At the LDA level, α-SnO (space group P4/nmm) shows a density of states within about 0.2 eV of the Fermi energy of 0.050 states/eV per atom. According to r2SCAN+D3(BJ), O4Ru (space group C2/c) (+2% biaxial strain in the (001) plane, other dimensions held) has an E(ε) − E(0) of 0.647 meV per atom and an average in-plane normal stress (+ tensile, − compressive) of 0.676 GPa. At the MACE-MPA-0 (machine-learned potential) level, Ni5Pd2Pt2 (space group C2/m) shows a G_VRH of 75.56 GPa, an E_Hill of 201.2 GPa, a Hill-averaged Poisson ratio of 0.331, a longitudinal sound speed in the polycrystalline material of 4.870 km/s, a transverse wave speed cT in a polycrystalline solid of 2.446 km/s and a θD from the mean sound velocity of 346.5 K. According to SevenNet-0 (machine-learned potential), Mo8Ru (space group I4/mmm) has a volume of 15.7 Å3/atom. At the r²SCAN level, BaCuO2 (space group Cmmm) shows a volume of 15.3 Å3/atom. At the r2SCAN+D3(BJ) level, C10H3Br2Cl2IN2 (space group P1) (at 2 GPa) shows a calculated band gap Eg of 3.11 eV. At the r²SCAN level, Fe5Pt4Mn (space group Pmmm) (remark: doubtful: it includes the strain energy of another functional's geometry) shows an enthalpy of formation of -0.23 eV/atom. According to PBEsol, AlAu2Mn (space group Pmmm) has a theoretical density of 12.63 g/cc, a ⟨dNN⟩ of 2.726 Å, a unit-cell edge length a of 3.393 Å, a length of lattice vector b of 4.268 Å, a cell length c of 4.319 Å and a mean bond length between the Al site and its 12 nearest neighbours of 2.836 Å. At the MACE-MPA-0 (machine-learned potential) level, AsIn2Sn (space group P63/mmc) shows a G_VRH of 10.73 GPa, an E_Hill of 29.75 GPa, an elastic constant C11 of 55.57 GPa, an elastic constant C12 of 39.36 GPa, an elastic constant C13 of 35.73 GPa and an elastic constant C33 of 60.31 GPa. According to PBEsol, cubic Laves phase Ni2Np has a volume of 13.8 Å3/atom. When it is measured, the volume is 14.90 Å³/atom (diffraction). According to LDA, F6GaLiRb2 (space group Fm-3m) (on the lattice of K2LiGaF6) has a calculated minimum direct band gap of 7.005 eV. According to PET-MAD-S 1.6 (machine-learned potential), MgCdB4 (space group Cm) has a bulk elastic modulus of 149 GPa. At the LDA level, Mo3S4Te2 (space group P-3m1) shows a density of states within about 0.2 eV of the Fermi energy of 0.359 states/eV per atom. According to vdW-DF-C09, C15H15N3O2 (space group P-1) (at 2 GPa) has a directionally averaged hole effective mass (harmonic mean) of 2.377 m_e. At the SevenNet-0 (machine-learned potential) level, CdPb3S4 (space group Amm2) (remark: doubtful: it includes the strain energy of another functional's geometry) shows an enthalpy of formation of -0.47 eV/atom. At the r²SCAN level, Ga3Mg3Ni2Pd (space group P-6) shows a density of states within about 0.2 eV of the Fermi energy of 0.429 states/eV per atom. According to TM, Ba2O5Y2 (space group P4/mmm) has an enthalpy of formation of -3.16 eV/atom. At the PET-OMat-S (machine-learned potential) level, Al3Ti2W (space group Amm2) shows a volume of 15.9 Å3/atom. At the r²SCAN level, FeCo3B4 (space group Pm) shows a density of states within about 0.2 eV of the Fermi energy of 0.320 states/eV per atom, a spin polarisation in the vicinity of the Fermi level of -44.92 % and a maximum local spin moment of 1.514 μ_B. According to evGW0@PBEsol, In7Te10 (space group R32) has a calculated minimum direct band gap of 1.833 eV. At the r2SCAN+D3(BJ) level, C6H4Te4 (space group P21/c) shows a directionally averaged hole effective mass (harmonic mean) of 0.689 m_e. At the r2SCAN+SOC level, MnC18N5H16O4 (space group P-1) shows a maximum local spin moment of 3.641 μ_B and a largest absolute orbital contribution to an atom's magnetic moment of 0.016 μ_B. According to SG4, Co5Ta3 (space group Cmmm) has a volume of 12.8 Å3/atom. At the HSE06 level, As4La5P (space group Immm) (remark: doubtful: the gap is so narrow that the bands may be crossed or inverted) shows a calculated minimum direct band gap of 0.463 eV.